DFT results

PBEsol run on Cu₃AuAg₂Zn₈ (space group Pm) finished: density of states within about 0.4 eV of the Fermi level = 0.236 states/eV per atom
PBEsol run on Cu₂SnTe₂S (space group Cc) finished: energy of mixing from Cu2SnS3 and Cu2SnTe3 in the Cc structure = 15.78 meV/atom
PBEsol run on CaCo₃Ga₂ (space group P6/mmm) finished: density of states within about 0.4 eV of the Fermi level = 1.098 states/eV per atom, spin polarisation near the Fermi level = -53.94 %, largest spin moment on one atom = 0.835 μB
r2SCAN run on Sr₄Ti₂MoRuO₁₂ (space group I4/mmm) finished: density = 5.726 g/cm³, mean distance to the nearest neighbour = 2.096 Å, lattice constant a = 7.886 Å, lattice constant c = 7.790 Å, mean distance from Ru to its 6 nearest neighbours = 2.019 Å, mean distance from Mo to its 6 nearest neighbours = 1.930 Å
PET-OMat-S (machine-learned potential) run on V₂ZnHg₃Ga₂ (space group Fmmm) finished: transverse speed of sound in a polycrystal = 1.696 km/s, elastic Debye temperature = 218.8 K
HSE06 run on Zr₂NbAu (space group P4/mmm) finished: density of states within about 0.4 eV of the Fermi level = 0.831 states/eV per atom
r2SCAN+rVV10 run on Ni₃In₄ (space group C2/m) finished: density of states within about 0.2 eV of the Fermi level = 0.528 states/eV per atom
PET-OMat-S (machine-learned potential) run on Ni2BiSbAsP (space group P21) finished: bulk modulus = 100 GPa
PBEsol run on Ag₂RuBr₆, sheet finished: work function = 5.92 eV
r2SCAN run on Ni₆SiSb (space group P4/mmm), substitutional Cu on the Si site (CuSi), 1 in 4 finished: lattice constant a = 3.603 Å, lattice constant c = 7.089 Å, mean distance from the doped site to its 12 nearest neighbours = 2.508 Å, change in volume per atom = 0.156 %
HSE06 run on ordered Mg₀.₅Zn₀.₅La (space group Fm3̄m), (110) surface, 13.4 Å film finished: density of states within about 0.2 eV of the Fermi level = 0.748 states/eV per atom
r2SCAN run on Ti4Ga3 (space group Cmmm) finished: lattice constant a = 5.093 Å, lattice constant b = 8.813 Å, lattice constant c = 4.856 Å, density = 6.105 g/cm³, mean distance to the nearest neighbour = 2.547 Å, mean distance from Ga to its 12 nearest neighbours = 2.747 Å
PBEsol run on K₂Cd₃SnP₄ (space group Cm) finished: formation energy = -0.27 eV/atom
LDA run on YRh₇ (space group Fm3̄m), neutral Y vacancy (VY), 32-atom cell finished: density of states within about 0.4 eV of the Fermi level = 1.189 states/eV per atom
r2SCAN run on Cu2GeSe3 (space group Cc) finished: lattice constant a = 6.784 Å, lattice constant b = 11.82 Å, lattice constant c = 6.827 Å, density = 5.609 g/cm³, mean distance to the nearest neighbour = 2.385 Å, β of the conventional cell = 109.2 °; vs observed: a = 6.77, b = 11.862, c = 6.771 Å (single crystal, 293 K, single-crystal X-ray diffraction, on the paper's own axes); Cu2GeSe3 (tetragonal): density = 5.57 g/cm³ (directly measured)
r2SCAN+rVV10 run on TaPO₅ (space group P4/nmm), neutral Ta vacancy (VTa), 28-atom cell (remark: doubtful: differences from other cells or methods may come from unequal k-meshes, smearings or other settings) finished: largest spin moment on one atom = 1.856 μB
rVV10 run on In7GaSe6S2 (space group Pm), Cl substituting for S (site 2 of 2), 1 in 4 finished: substitution energy = 0.31 eV
LDA run on V₈Ni (space group I4/mmm), (100) surface, 17.4 Å film (remark: doubtful: it includes the strain energy of another functional's geometry) finished: surface energy = 3.60 J/m2
HISS run on ordered CdSe₀.₅Te₀.₅ (space group Cm), (010) surface, 4.5 Å film finished: calculated smallest direct gap = 3.284 eV
BLYP run on MgSn₂HgTe₄ (space group P2/m), neutral Hg vacancy (VHg), 32-atom cell, from the pure elements (remark: doubtful: it includes the strain energy of another functional's geometry) finished: formation energy = -0.20 eV
r2SCAN+rVV10 run on VCrMnGe (space group F4̄3m), (110) surface, 8.1 Å film (remark: doubtful) finished: density of states within about 0.2 eV of the Fermi level = 0.524 states/eV per atom, spin polarisation near the Fermi level = -1.87 %, largest spin moment on one atom = 3.246 μB
LDA run on SnGeO4 (space group Pmmm), (001) surface, 9.8 Å film finished: ionization energy = 6.89 eV
LDA run on ordered Hf₀.₅Ti₁.₅Al (space group P3̄m1) finished: density of states within about 0.4 eV of the Fermi level = 0.974 states/eV per atom
N12 run on ordered HgSe₀.₁₂₅Te₀.₈₇₅ (space group P4̄2m) finished: bulk modulus = 38 GPa